{"formula": "vulcanite cupric telluride", "experimental value": "formation enthalpy -0.122 eV per atom (give or take 0.016, at 298 K, from the electromotive force of cells)", "xc": "r2SCAN+rVV10", "formation energy [eV per atom]": -0.07}